{"compound": "Zn2Cd2STe3", "space_group": "C2", "method": "r²SCAN+D4+SOC", "calculated electronic band gap [eV]": 1.2}
{"compound": "N3 V1 Zn2", "space_group": "Cmc21, No. 36", "method": "DFT-HSE06", "calculated electronic band gap [eV]": 2.3, "lab value": "N3 V1 Zn2 (alloy, P63mc): band gap 2.15 eV (film, optical transmittance edge)"}
{"compound": "Be1 Ge2 P1 Sb3 Zn1", "space_group": "P1, No. 1", "system": "same cell size and shape as BeZnSi2Sb3P", "method": "DFT-HSE06", "calculated electronic band gap [eV]": 0.7}
{"compound": "CuNb2S5O", "space_group": "P1", "system": "+1.5% uniaxial strain along [010]", "method": "r²SCAN+rVV10", "calculated electronic band gap [eV]": 0.0}